DFT-PBEsol predicts that Sc3N (R-3c, rhombohedral) has a mean atomic volume of 18 A^3/atom.

HSE06+D3(BJ) gives Nb5S2 (I4/mmm) a mean atomic volume of 16 A^3/atom.

DFT-r2SCAN gives chalcopyrite CuGaSe2 ((110) plane strained biaxially by +1.6%) a mean atomic volume of 22 A^3/atom. In experiments on unstrained CuGaSe2 (I-42d), the volume is 21.76 Å³/atom (293 K, diffraction).

DFT-r2SCAN predicts that Ta6MoW4Rh (Imm2, orthorhombic) has a mean atomic volume of 17 A^3/atom.

DFT-r2SCAN gives La3Cu3Bi4 (I-43d) (+2% uniaxial strain along [110]) a mean atomic volume of 26 A^3/atom.

rev-vdW-DF2 predicts that H2MnO2 (C2/m, monoclinic) has a mean atomic volume of 9 A^3/atom. As measured, H2MnO2 (P-3m1) has a volume of 8.20 Å³/atom (300 K, diffraction).

DFT-r2SCAN gives CaPdPO6 (P312) a mean atomic volume of 11 A^3/atom.

optB88-vdW gives anti-NiAs-type NbN ([11-20] axis strained uniaxially by -1.5%) a mean atomic volume of 11 A^3/atom. Measurements on unstrained NbN (P63/mmc) find a volume of 10.55 Å³/atom (diffraction).

DFT-r2SCAN gives ScPd2Ga4 (R-3m) (+2% uniaxial strain along [11-20]) a mean atomic volume of 17 A^3/atom.

rVV10 gives CBr4N2S3 (Pna21) (at 3 GPa) a mean atomic volume of 21 A^3/atom.

DFT-r2SCAN predicts that TiRu3Al5 (Imm2, orthorhombic) (at a pressure of 10 GPa) has a mean atomic volume of 16 A^3/atom.

PET-OMAD-S (machine-learned potential) gives wurtzite-kesterite Ag2ZnSiS4 ([010] axis strained uniaxially by +3%) a mean atomic volume of 20 A^3/atom.